Simulation summary

Pt4Zn3Ga (Fmmm)
functional: DFT (r2SCAN)
D(E) averaged from about 0.4 eV below to about 0.4 eV above E_F: 0.202 states/eV per atom

CaCo2Si2N (I4/mmm), P substituting for N, 1 in 5
functional: optPBE-vdW
D(E) averaged from about 0.4 eV below to about 0.4 eV above E_F: 0.424 states/eV per atom

monoclinic Sn2Ge5Si (Pm, no. 6), neutral vacant Sn site (Va_Sn) (next to 2 Ge and 2 Si), 32-atom cell
functional: hybrid DFT (HSE06)
D(E) averaged from about 0.4 eV below to about 0.4 eV above E_F: 0.186 states/eV per atom

ZrTi3V8 (P3m1)
functional: r2SCAN+SOC
D(E) averaged from about 0.4 eV below to about 0.4 eV above E_F: 1.799 states/eV per atom

face-centered cubic Co
functional: DFT-PBEsol
D(E) averaged from about 0.4 eV below to about 0.4 eV above E_F: 1.141 states/eV per atom
spin polarization near the Fermi level: -59.91 %
maximum atom-resolved spin moment: 1.644 Bohr magnetons
expt.: Co (cubic close-packed (fcc), nanocrystalline, Fm-3m): ordered moment = 1.8 μB (film, 21.6 nm, for Co, 300 K, SQUID magnetometry)

tetragonal YCo2Si2 (I4/mmm, no. 139)
functional: MN12-L
D(E) averaged from about 0.4 eV below to about 0.4 eV above E_F: 0.430 states/eV per atom

Y6FeIn2 (P-62m)
functional: LDA (VWN)
D(E) averaged from about 0.4 eV below to about 0.4 eV above E_F: 1.376 states/eV per atom
maximum atom-resolved spin moment: 0.976 Bohr magnetons

tetragonal Sc5SbTe4 (I4/m, no. 87), Br incorporated on the Te sublattice (Br_Te), 1 in 12
functional: BEEF-vdW
D(E) averaged from about 0.4 eV below to about 0.4 eV above E_F: 0.801 states/eV per atom

monoclinic Y4NiPd2PtAs4 (Pm, no. 6)
functional: DFT-PBEsol
D(E) averaged from about 0.4 eV below to about 0.4 eV above E_F: 0.354 states/eV per atom
Y2NiPdAs2–Y2PdPtAs2 mixing energy (Pmc21 endmembers as reference): 5.696 meV per atom

B2 CoAl (Pm-3m, no. 221), Pb incorporated on the Co sublattice (Pb_Co), 1 in 16
functional: DFT-PBEsol
D(E) averaged from about 0.4 eV below to about 0.4 eV above E_F: 0.539 states/eV per atom
spin polarization near the Fermi level: 13.46 %
net magnetic moment of the simulation cell (spin only): 3.731 Bohr magnetons
maximum atom-resolved spin moment: 0.314 Bohr magnetons

orthorhombic Sc2SiS (Cmcm, no. 63), neutral vacant Sc site (Va_Sc) (7-fold site), 32-atom cell
functional: hybrid DFT (HSE06)
D(E) averaged from about 0.4 eV below to about 0.4 eV above E_F: 0.370 states/eV per atom

hexagonal BaSrPt8B2 (P6/mmm, no. 191), neutral vacant Pt site (Va_Pt) (13-fold site), 36-atom cell
functional: DFT-PBEsol
D(E) averaged from about 0.4 eV below to about 0.4 eV above E_F: 0.500 states/eV per atom

La4GeAsS2 (P2/m), neutral S vacancy (site 2 of 2), 32-atom cell
functional: HISS
D(E) averaged from about 0.4 eV below to about 0.4 eV above E_F: 0.289 states/eV per atom

Ba4LaSn3O12 (Im-3m), Ge substituting for Sn, 1 in 6
functional: DFT-PBEsol
D(E) averaged from about 0.4 eV below to about 0.4 eV above E_F: 0.574 states/eV per atom

tetragonal NbVFe2 (P4/mmm, no. 123), W incorporated on the vanadium sublattice (W_V), 1 in 8
functional: DFT-PBEsol
remark: doubtful: it relaxed to a cell whose proportions differ from the given one's by over 8%
D(E) averaged from about 0.4 eV below to about 0.4 eV above E_F: 0.936 states/eV per atom
spin polarization near the Fermi level: -4.56 %
net magnetic moment of the simulation cell (spin only): 2.34 Bohr magnetons
maximum atom-resolved spin moment: 0.184 Bohr magnetons

orthorhombic HfZr2Ti5N4 (Pmm2, no. 25), O incorporated on the N sublattice (O_N) (next to 1 Hf and 5 Ti), 1 in 12
functional: DFT-PBEsol
D(E) averaged from about 0.4 eV below to about 0.4 eV above E_F: 0.533 states/eV per atom

orthorhombic La2PtAuZn4 (Amm2, no. 38), Cu incorporated on the Pt sublattice (Cu_Pt), 1 in 4
functional: r2SCAN+rVV10
D(E) averaged from about 0.4 eV below to about 0.4 eV above E_F: 0.529 states/eV per atom

GdPdIn (P31m)
functional: hybrid DFT (HSE06)
D(E) averaged from about 0.4 eV below to about 0.4 eV above E_F: 0.477 states/eV per atom
spin polarization near the Fermi level: -4.15 %
maximum atom-resolved spin moment: 7.198 Bohr magnetons

hexagonal HfNbN2 (P-6m2, no. 187), neutral C interstitial defect (C_i), 48-atom cell
functional: r2SCAN+SOC
D(E) averaged from about 0.4 eV below to about 0.4 eV above E_F: 0.278 states/eV per atom

rhombohedral Mo4CoGaSe7S (R3m, no. 160)
functional: DFT-PBEsol
D(E) averaged from about 0.4 eV below to about 0.4 eV above E_F: 0.521 states/eV per atom
spin polarization near the Fermi level: -25.66 %
maximum atom-resolved spin moment: 0.684 Bohr magnetons
Mo4CoGaS8–Mo4CoGaSe8 mixing energy (F-43m endmembers as reference): 39.11 meV per atom

ScCu4Al (F-43m), Zn substituting for Al, 1 in 4
functional: GAM
D(E) averaged from about 0.4 eV below to about 0.4 eV above E_F: 0.343 states/eV per atom

orthorhombic Sr4MgZn3 (Pmm2, no. 25), Ca incorporated on the Sr sublattice (Ca_Sr) (next to 7 Zn), 1 in 16
functional: hybrid DFT (HSE06)
D(E) averaged from about 0.4 eV below to about 0.4 eV above E_F: 0.753 states/eV per atom

RuRh7Pt4 (P-3m1)
functional: r2SCAN+SOC
D(E) averaged from about 0.4 eV below to about 0.4 eV above E_F: 1.363 states/eV per atom

orthorhombic Ir3B2 (Fdd2, no. 43), neutral N interstitial defect (N_i), 30-atom cell
functional: DFT-PBEsol
D(E) averaged from about 0.4 eV below to about 0.4 eV above E_F: 0.501 states/eV per atom

cubic HfRhNi4 (F-43m, no. 216), Mn incorporated on the Rh sublattice (Mn_Rh), 1 in 4
functional: mBEEF
D(E) averaged from about 0.4 eV below to about 0.4 eV above E_F: 0.793 states/eV per atom
spin polarization near the Fermi level: -30.09 %
net magnetic moment of the simulation cell (spin only): 10.65 Bohr magnetons
maximum atom-resolved spin moment: 4.037 Bohr magnetons

SnSi5 (P3m1)
functional: LAK
D(E) averaged from about 0.4 eV below to about 0.4 eV above E_F: 0.059 states/eV per atom

cubic Ra2ScWO6 (Fm-3m, no. 225), Nb incorporated on the W sublattice (Nb_W), 1 in 4
functional: HSE03
D(E) averaged from about 0.4 eV below to about 0.4 eV above E_F: 0.239 states/eV per atom

Au5Ag4In3 (Cm)
functional: DFT-PBEsol
remark: doubtful
D(E) averaged from about 0.4 eV below to about 0.4 eV above E_F: 0.262 states/eV per atom

tetragonal VPd3Au12 (P4/mmm, no. 123), Zn incorporated on the Pd sublattice (Zn_Pd) (site 2 of 2), 1 in 6
functional: DFT-PBEsol
D(E) averaged from about 0.4 eV below to about 0.4 eV above E_F: 0.533 states/eV per atom
spin polarization near the Fermi level: 28.08 %
net magnetic moment of the simulation cell (spin only): 5.692 Bohr magnetons
maximum atom-resolved spin moment: 2.343 Bohr magnetons

orthorhombic La7Bi3N2 (Cmmm, no. 65)
functional: DFT-PBEsol
D(E) averaged from about 0.4 eV below to about 0.4 eV above E_F: 0.792 states/eV per atom
modulus of rigidity (Hill average): 32.06 GPa
E_VRH: 82.23 GPa
ν_VRH: 0.282
polycrystalline longitudinal sound velocity: 3.546 km s⁻¹
transverse wave speed c_T in a polycrystalline solid: 1.953 km s⁻¹

monoclinic Ga3Al5N7As (Cm, no. 8), neutral vacant N site (Va_N) (site 1 of 7), 32-atom cell
functional: hybrid DFT (HSE06)
D(E) averaged from about 0.4 eV below to about 0.4 eV above E_F: 0.077 states/eV per atom

tetragonal La2YSn (P4/mmm, no. 123), neutral vacant Y site (Va_Y), 32-atom cell
functional: DFT-PBEsol
D(E) averaged from about 0.4 eV below to about 0.4 eV above E_F: 1.216 states/eV per atom